We ran DFT (r2SCAN) on a (51-2) slab of monoclinic CuMnGaS3 (copper manganese gallium sulfide) (space group Cm) and found that its surface energy is 0.57 J/m^2. When trigonal NaLiZnS2 (sodium lithium zinc sulfide) (space group P3m1) is calculated with r2SCAN+rVV10, the formation enthalpy is -1.25 eV per atom. When AgGaS2 (I-42d) is measured, the thermal conductivity is 1.5 W/(m K) (in the basal plane, 300 K) and the thermal conductivity is 1.4 W/(m K) (along c, 300 K). We ran DFT (r2SCAN) on chalcopyrite AgGaS2 (space group I-42d) and found that its lattice contribution to the thermal conductivity along a at 300 K (Boltzmann transport, r2SCAN functional) is 1.07 W/(m K), its lattice thermal conductivity along the b axis at 300 K (BTE, r2SCAN) is 1.07 W/(m K), its phonon thermal conductivity along the c axis at 300 K from r2SCAN Boltzmann transport calculations is 0.94 W/(m K), its cutoff MFP giving half of the total lattice thermal conductivity at 300 K by the BTE with the r2SCAN meta-GGA is 11.8 nm, its κL (avg., isotopically pure, 300 K, r2SCAN-BTE) is 1.03 W/(m K) and its four-phonon scattering rate of heat-carrying phonons normalized to their total rate at 300 K (Boltzmann equation, r2SCAN functional) is 33.3 %. We ran an optimally tuned hybrid (PBE-based) on rhombohedral Ba3Lu4O9 (barium lutetium oxide) (space group R3) and found that its SR exact-exchange weight from optimal tuning is 25.8 % and its second central moment of the Wannier function used in the tuning procedure is 1.66 Å². When a (116) slab of tetragonal SrRh2P2 (strontium rhodium phosphide) (space group I4/mmm) is calculated with DFT-PBEsol, the surface energy is 0.97 J/m^2. We ran DFT-PBEsol on monoclinic Ta2Cr2C3 (tantalum chromium carbide) (space group C2/m) and found that its formation enthalpy is -0.47 eV per atom. In the lab, MnGa2Se4 (I-4) shows a volume of 24.76 Å³/atom (diffraction). We ran r2SCAN+rVV10 on defect chalcopyrite manganese gallium selenide and found that its average volume per atom is 24.6 Å³/atom. When cubic intermetallic Nb2MoRu (space group Fm-3m) is calculated with DFT (r2SCAN), the net spin moment is 0.00 Bohr magnetons per atom. When orthorhombic Sc3Cu4Si4 (scandium copper silicide) (space group Immm) is calculated with DFT (r2SCAN), the hyperbolic window width ΔE is 0.00 eV, the chroma C* is 2, the perceptual lightness L* is 76, the a* (CIE 1976 L*a*b*) is -1, the b* value is 1.9 and the minimum plasma energy over polarizations is 2.40 eV. We ran DFT (r2SCAN) on α-Hf2O(PO4)2 (space group C2/m) and found that its mean sound velocity (Debye average) is 3.35 km s⁻¹, its maximum speed of sound in any direction is 8.69 km s⁻¹, its speed of the slowest acoustic mode in its slowest direction is 2.49 km s⁻¹, its characteristic acoustic impedance of the polycrystalline material is 30.2 MRayl and its Cahill's glass limit of the phonon thermal conductivity at 300 K is 1.04 W/(m K). We ran DFT (r2SCAN) on orthorhombic Y3PdO (yttrium palladium oxide) (space group Cmcm) and found that its cutoff MFP giving half of the total lattice thermal conductivity at 300 K by the BTE with the r2SCAN meta-GGA is 12.9 nm, its four-phonon scattering rate of heat-carrying phonons normalized to their total rate at 300 K (Boltzmann equation, r2SCAN functional) is 9.1 % and its relative increase in r²SCAN κ_lat at T = 300 K on removing phonon-isotope scattering is 0.35 %. We ran DFT (r2SCAN) on tetragonal intermetallic VIr5 (space group P4/mmm) and found that its average volume per atom is 14.0 Å³/atom. When orthorhombic intermetallic La2Rh4Ga3 (space group Cmce) is calculated with DFT (r2SCAN), the bulk resistivity at room temperature is 66.8 uOhm cm. We ran G0W0 from r2SCAN on Sc2Mo (space group P4/nmm) and found that its hot-electron lifetime at 2 eV (G0W0) is 3.6 fs, its electron IMFP at 2 eV (G0W0) is 0.79 nm, its electron IMFP at 5 eV (G0W0) is 0.3 nm, its hot-hole lifetime at 2 eV (G0W0) is 3.1 fs and its G0W0 hole inelastic mean free path at 2 eV is 0.8 nm. When Y2PbTe (space group P4/mmm) (temperature: 300) is calculated with Boltzmann equation in r2SCAN+rVV10 (remark: without scattering by electrons; metallic, and in good metals electrons carry most of the heat; the lattice part leaves out scattering by electrons, so may be too high), the isotropically averaged lattice contribution to the thermal conductivity at 300 K (vdW-corrected r2SCAN) is 20.7 W/(m K), the r2SCAN BTE phonon thermal conductivity κph in the direction of poorest heat conduction at 300 K is 20.41 W/(m K) and the ratio of largest to smallest principal lattice thermal conductivity at 300 K from the phonon Boltzmann equation at the r²SCAN level is 1.04. We ran PBEsol, with the gap widened to HSE06's on wurtzite zinc sulfide and found that its high-frequency dielectric constant with the band gap corrected to the HSE06 value is 5.2 and its static dielectric constant with the band gap corrected to the HSE06 value is 8.6. When CaLaAgF6 (space group P3) is calculated with DFT (r2SCAN), the ρ is 5.38 g cm⁻³, the formation energy with respect to competing phases is 15 meV per atom and the atomisation energy per atom is 5.23 eV per atom. When hexagonal intermetallic Ti5CuGa3 (space group P6_3/mcm) is calculated with r2SCAN, from the Fermi surface, the average plasma frequency is 2.19 eV. We ran Boltzmann equation in r2SCAN on orthorhombic Cs2MnTe2 (cesium manganese telluride) (space group Ibam) and found that its coherence fraction κC/(κP + κC) at 300 K from r2SCAN BTE calculations is 11.80 % and its average phonon linewidth-to-frequency ratio at 300 K from the Boltzmann transport equation with r2SCAN is 3.25 %. When gadolinium aluminate perovskite (space group Pnma) is calculated with DFT (r2SCAN) (remark: without LO-TO splitting), the highest optical phonon frequency at Γ is 746 cm⁻¹. When tetragonal ordered Mg0.4Hg0.2Zn0.4Se (space group I-4m2) is calculated with perturbation theory (r2SCAN), the high-frequency dielectric constant ε∞ used in the AMSET calculation is 6.0. When trigonal RbNaCrO4 (rubidium sodium chromium oxide) (space group P31c) is calculated with DFT (r2SCAN), the average volume per atom is 18.5 Å³/atom. When rhombohedral Mg3Al2Se6 (magnesium aluminum selenide) (space group R3) is calculated with DD-r2SCANH with spin-orbit coupling, the theoretical Eg is 3.93 eV. When orthorhombic Al5As3Se3 (space group Pmm2) is calculated with DD-r2SCANH with spin-orbit coupling, the theoretical Eg is 2.39 eV.